Calculated properties

At the r2SCANh level, Ag substituting for Mg (site 1 of 2) in β-MgMoO4 (space group C2/m) (1 in 4) shows a theoretical largest energy gap near the Fermi level of 2.525 eV, a theoretical E_gap (HOMO-LUMO) of 1.364 eV, a total spin moment m_s of the cell of 1 μB and a largest on-site spin moment of 0.534 μB. Experimentally, undoped MgMoO4 (C2/m) has a band gap of 4.97 eV (single crystal, optical absorption edge). At the HSE06+D3(BJ) level, SbSeCl (space group #186) shows a theoretical largest energy gap near the Fermi level of 1.360 eV and a theoretical E_gap (HOMO-LUMO) of 1.360 eV. According to DFT-r2SCAN, ZnCd₇SeTe₇ (space group #8) has a theoretical largest energy gap near the Fermi level of 0.863 eV and a theoretical E_gap (HOMO-LUMO) of 0.863 eV. At the DD-r2SCANH level, a neutral V_Be center in Be₂Cl₃I (space group #8) (supercell size: 36 atoms) (remark: doubtful) shows a theoretical largest energy gap near the Fermi level of 4.706 eV. According to TASK, a Se_Pt center in pyrite platinum pernitride (on 1 of 16 sublattice sites) has a theoretical largest energy gap near the Fermi level of 0.836 eV and a theoretical E_gap (HOMO-LUMO) of 0.836 eV. According to DFT-HSE06, a Se_Sb center in Pb₂K₂AsSb (space group #156) (on 1 of 4 sublattice sites) has a theoretical largest energy gap near the Fermi level of 0.610 eV and a theoretical E_gap (HOMO-LUMO) of 0.000 eV. According to HLE17, SnCdCu₂S₂Se₂ (space group #5) has a theoretical largest energy gap near the Fermi level of 1.152 eV and a theoretical E_gap (HOMO-LUMO) of 0.486 eV. According to DFT-HSE06, Al substituting for Ge in K2MnGeF6 (space group R-3) (1 in 4) has a theoretical largest energy gap near the Fermi level of 3.319 eV and a largest on-site spin moment of 4.624 μB. According to DFT-PBEsol, an Er_Ti center in TiGeO₄ (space group #13) (on 1 of 4 sublattice sites) has a theoretical largest energy gap near the Fermi level of 1.720 eV and a theoretical E_gap (HOMO-LUMO) of 0.255 eV. At the DFT-HSE06 level, a Se_Bi center in rhombohedral AlBiO₃ (on 1 of 8 sublattice sites) shows a theoretical largest energy gap near the Fermi level of 2.583 eV, a theoretical E_gap (HOMO-LUMO) of 0.608 eV, a total spin moment m_s of the cell of 1 μB and a largest on-site spin moment of 0.437 μB. At the TM level, a Sn_In center (site 3 of 4) in Al₃In₄P₃As₄ (space group #8) (on 1 of 12 sublattice sites) shows a theoretical largest energy gap near the Fermi level of 0.400 eV and a theoretical E_gap (HOMO-LUMO) of 0.000 eV. At the HISS level, an Ag_Mg center in InMg₂SbN₄ (space group #31) (on 1 of 16 sublattice sites) (remark: doubtful) shows a theoretical largest energy gap near the Fermi level of 1.545 eV. According to HSE12s, tetragonal SrHfO3 (space group I4/mcm) has a theoretical largest energy gap near the Fermi level of 5.998 eV and a theoretical E_gap (HOMO-LUMO) of 5.998 eV. In experiments on SrHfO3 (cubic perovskite, Pm-3m), the band gap is 6.1 eV. At the DFT-HSE06 level, an Ir_Co center in GaCoMo (space group #216) (on 1 of 8 sublattice sites) (remark: doubtful: the k-points may have missed a band edge, or a crossing of bands) shows a theoretical largest energy gap near the Fermi level of 0.268 eV and a theoretical E_gap (HOMO-LUMO) of 0.268 eV. According to CAM-B3LYP, a neutral V_Ga center in GaCuCl₂I₂ (space group #1) (supercell size: 36 atoms) (remark: doubtful) has a theoretical largest energy gap near the Fermi level of 2.812 eV and a theoretical E_gap (HOMO-LUMO) of 2.812 eV. At the mBJ level, a Mg_Si center (site 3 of 7) in GeSi₇ (space group #8) (doped with 3.57% magnesium) shows a theoretical largest energy gap near the Fermi level of 0.905 eV and a theoretical E_gap (HOMO-LUMO) of 0.000 eV. According to DFT-HSE06, a Ti_Sc center (next to 5 Cl and 1 Co) in CoSc₇Cl₁₂ (space group #148) (on 1 of 14 sublattice sites) has a theoretical largest energy gap near the Fermi level of 0.807 eV, a theoretical E_gap (HOMO-LUMO) of 0.807 eV, a total spin moment m_s of the cell of 1 μB and a largest on-site spin moment of 1.019 μB. According to DFT-HSE06, a Bi_Sb center in Al₅AsSb₄ (space group #82) (on 1 of 16 sublattice sites) has a theoretical largest energy gap near the Fermi level of 1.765 eV and a theoretical E_gap (HOMO-LUMO) of 1.765 eV. According to DD-RSH-CAM, a N_O center (site 1 of 2) in BiCd₂AcO₆ (space group #146) (on 1 of 18 sublattice sites) (remark: doubtful) has a theoretical largest energy gap near the Fermi level of 2.657 eV. According to PBEsol0, Li₈PbNa₇S₈ (space group #12) (short dopant–dopant distance) (remark: doubtful) has a theoretical largest energy gap near the Fermi level of 2.148 eV. According to HSE06+D3(BJ), a neutral V_In center (site 8 of 8) in In₈TeS₃Se₄ (space group #6) (supercell size: 32 atoms) has a theoretical largest energy gap near the Fermi level of 1.329 eV and a theoretical E_gap (HOMO-LUMO) of 0.000 eV. According to GW (G0W0 from r2SCAN), a neutral Zr interstitial in ZrTi2O6 (space group C2) (36-atom cell) has a theoretical largest energy gap near the Fermi level of 3.387 eV and a theoretical E_gap (HOMO-LUMO) of 1.667 eV. According to DSH, a Li_Na center in InCa₃Na₃P₄ (space group #186) (on 1 of 12 sublattice sites) has a theoretical largest energy gap near the Fermi level of 2.008 eV and a theoretical E_gap (HOMO-LUMO) of 2.008 eV. According to DFT-HSE06, Ga substituting for Zn in ZnTe (space group F-43m) (12.5% Ga) has a theoretical largest energy gap near the Fermi level of 0.907 eV and a theoretical E_gap (HOMO-LUMO) of 0.000 eV. As measured, undoped ZnTe (F-43m) has a band gap of 2.3 eV (bulk). According to r2SCAN+D3(BJ)-ATM, a Rb_Ba center (site 1 of 2) in TaGaBa₄O₈ (space group #65) (doped with 8.33% rubidium) has a theoretical largest energy gap near the Fermi level of 3.879 eV and a theoretical E_gap (HOMO-LUMO) of 0.000 eV. According to DFT-r2SCAN, AgNaF₄ (space group #69) has a theoretical largest energy gap near the Fermi level of 4.439 eV and a theoretical E_gap (HOMO-LUMO) of 1.735 eV. According to B3LYP, Pb substituting for Ga in In2GaAlAs4 (space group I-42m) (1 in 5) has a theoretical largest energy gap near the Fermi level of 0.384 eV and a largest on-site spin moment of 0.043 μB. According to DD-PBE0, PdTl₂ClBr₃ (space group #38) (remark: doubtful) has a theoretical largest energy gap near the Fermi level of 2.534 eV. According to DFT-HSE06, Te substituting for Al (site 1 of 2) in SrAl4O7 (space group C2/c) (1 in 8) has a theoretical largest energy gap near the Fermi level of 1.866 eV, a theoretical E_gap (HOMO-LUMO) of 1.866 eV and a total spin moment m_s of the cell of 1 μB. Experimentally, SrAl4O7 (C2/c) has an optical gap of 5.11 eV (powder, doped with 15% Dy3+, combustion synthesis, UV absorption). At the DFT-HSE06 level, a neutral N interstitial in CaGa2SiN4 (space group I-42m) (32-atom cell) shows a theoretical largest energy gap near the Fermi level of 2.066 eV, a theoretical E_gap (HOMO-LUMO) of 2.066 eV, a total spin moment m_s of the cell of 1 μB and a largest on-site spin moment of 0.338 μB. According to BEEF-vdW, VY₂AsO₈ (space group #119) has a theoretical largest energy gap near the Fermi level of 3.425 eV and a theoretical E_gap (HOMO-LUMO) of 3.425 eV. According to r2SCAN+rVV10, a Ca_Mg center in MnMgRb₂F₆ (space group #225) (on 1 of 4 sublattice sites) has a theoretical largest energy gap near the Fermi level of 3.600 eV and a theoretical E_gap (HOMO-LUMO) of 3.600 eV.